Computed values

crystal, symmetry, system, method, remark, maximum zone-center phonon frequency (no LO-TO splitting) [cm-1], measured
chalcopyrite-type zinc tin antimonide, -, uniaxial strain ε = -1% along [110], SOGGA, without LO-TO splitting, 209, -
trigonal BaSi2, P-3m1, -, DFT (PBEsol), without LO-TO splitting, 418, "BaSi2 (orthorhombic, Pnma): highest zone-centre phonon = 486 cm⁻¹ (film, Raman microscopy)"
AlBrO₄Sb₂, No. 123, -, MACE-MPA-0 (machine-learned potential), without LO-TO splitting, 616, -
Hf₂Se₂TaTe₄, No. 156, -, r2SCAN+rVV10, without LO-TO splitting, 222, -
CrAuTe4, P2/m, -, DFT (PBEsol), not the ground state; without LO-TO splitting, 241, -
Mg3ScAg4, P4/mmm, -, MACE-MPA-0 (machine-learned potential), without LO-TO splitting, 214, -
C40 chromium disilicide, No. 180, -3% biaxial strain parallel to (0001), PET-MAD-S 1.6 (machine-learned potential), without LO-TO splitting, 492, "unstrained CrSi2 (P6422): highest zone-centre phonon = 456 cm⁻¹ (single crystal, 295 K, circularly polarised Raman)"
BiBrCa₂, No. 166, -, PET-OMat-S (machine-learned potential), without LO-TO splitting, 189, -
Cl₃FRb₂V, No. 71, -, DFT (PBEsol), not the ground state; without LO-TO splitting, 339, -
BrCl₂Ga, No. 12, P = 1.5 GPa, rVV10, without LO-TO splitting, 411, -
B₂FeO₄, No. 15, -, DFT (PBEsol), not the ground state; without LO-TO splitting, 1104, -
rhombohedral barium titanium oxide, -, +0.8% biaxial strain parallel to (11-20), DFT (PBEsol), without LO-TO splitting, 526, "unstrained BaTiO3 (R3m): highest zone-centre phonon = 522 cm⁻¹ (single crystal, Raman scattering)"
CaAl2C2, P-3m1, -, DFT-LDA, without LO-TO splitting, 609, -
AsIn₆P₄Sb, No. 8, +1.5% biaxial strain parallel to (010), r2SCAN meta-GGA, without LO-TO splitting, 311, -
YInN2, I41/amd, -, r2SCAN meta-GGA, without LO-TO splitting, 506, -
Ge₂NbTaZr₂, No. 115, -, PET-MAD-S 1.6 (machine-learned potential), without LO-TO splitting, 240, -
C₂HgN₂, No. 122, P = 2 GPa, rVV10, without LO-TO splitting, 2201, C2HgN2 (I-42d) at ambient pressure: highest zone-centre phonon = 2194 cm⁻¹ (infrared spectroscopy)
GeSi3C3Sn, Pmm2, -, rVV10, without LO-TO splitting, 812, -
SnPtGe, F-43m, -, AM05, without LO-TO splitting, 161, -
AuAlSe2O8, C2/m, -, SevenNet-0 (machine-learned potential), without LO-TO splitting, 881, -
O₃S₃Sc₄, No. 5, lattice fixed to that of Ti₄S₃O₃, DFT (PBEsol), without LO-TO splitting, 729, -
La₃OY, No. 221, P = 0.5 GPa, AM05, without LO-TO splitting, 291, -
CuH₆IrK₂, No. 164, -0.5% biaxial strain parallel to (0001), PBEsol+SOC, without LO-TO splitting, 1943, -
Al₄SrY, No. 216, -, DFT-LDA, without LO-TO splitting, 364, -
Bi2ZrO5, Cmc21, on the lattice of Bi2TiO5, r2SCAN meta-GGA, without LO-TO splitting, 789, -
Cd₂Mg₂SeTe₃, No. 160, -, PET-OMAD-S (machine-learned potential), without LO-TO splitting, 271, -
AsGa₂InP₂, No. 119, P = 1.5 GPa, r2SCAN meta-GGA, without LO-TO splitting, 363, -
tetraphosphorus triselenide, No. 62, lattice fixed to that of As₄Se₃, PET-OMat-S+D3(BJ) (machine-learned potential), without LO-TO splitting, 471, -
C₄Ta₂VW, No. 25, -, SevenNet-l3i5 (machine-learned potential), without LO-TO splitting, 710, -
NbSnPt2Se8, P2/m, -, r2SCAN+rVV10, without LO-TO splitting, 241, -
Pb2Mg2STe2Se, Amm2, -, r2SCAN meta-GGA, without LO-TO splitting, 275, -
Cs₅F₂H₃, No. 12, -2.4% biaxial strain parallel to (001), r2SCAN meta-GGA, without LO-TO splitting, 698, -